Calculated properties

La5Si3 (I4/mcm); MACE-MPA-0 (a learned potential that was trained on PBE), at its own relaxed structure and not DFT's; volume 27.7 A^3/atom; vs lab value: volume 28.05 Å³/atom (diffraction)
rhombohedral Bi2Se3 (R-3m); r²SCAN+rVV10; compressional wave velocity vp 2.85 km s⁻¹; transverse sound velocity 1.65 km s⁻¹; Debye temperature TD 171 K; vs lab value: Debye temperature 180 K
Bi4Ge3O12 (I-43d); B3LYP; theoretical direct band gap 5.30 eV; vs lab value: band gap 4.1 eV (eulytite, 298 K, approximate)
K2Mg(CO3)2 (R-3m); rVV10; lattice parameter along the a axis 5.185 Å; c-axis length 17.160 Å; vs lab value: a = 5.155, c = 17.31 Å (298 K, synchrotron powder XRD)
layered LiCoO2 (#166); DFT (LDA); volume 7.6 A^3/atom; vs lab value: volume 8.04 Å³/atom (298 K, diffraction)
orthorhombic LuFeO3 (Pnma), on the r2SCAN+U structure; LC-ωPBE; theoretical band-gap energy 8.96 eV; vs lab value: optical gap 2.06 eV (taking the gap as direct, at an unstated temperature, from a Tauc plot of absorbance, on a powder)
spinel Sn3N4; optB86b-vdW; shear modulus (isotropic average) 95.3 GPa; polycrystalline elastic modulus E 240 GPa; Poisson's ratio (polycrystalline average) 0.260; elastic stiffness constant C11 250 GPa; elastic stiffness constant C12 125 GPa; elastic stiffness constant C13 125 GPa; vs lab value: shear modulus 64 GPa (γ, spinel, nanoindentation)
Mo2S3 (P21/m); MS2; net spin moment 0.03 Bohr magnetons per atom
c-In2O3; vdW-DF-cx; elastic stiffness constant C33 234 GPa; elastic stiffness constant C44 58.6 GPa; elastic stiffness constant C66 58.6 GPa
CaV2O6 (#12); PBE+U (remark: it relaxed far from the starting structure); E_f -2.72 eV/atom; vs lab value: formation enthalpy -2.682 eV/atom (298 K, Kubaschewski's thermochemical tables)
Tl2Hg3Te4 (#15); r²SCAN+D3; lattice parameter along the a axis 12.785 Å; unit-cell parameter b 7.427 Å; c-axis length 13.909 Å; β 117.48 degrees
Tl6SeI4 (P4/mnc); revPBE (remark: it relaxed far from the starting structure); volume 48.7 A^3/atom; vs lab value: volume 37.04 Å³/atom (diffraction)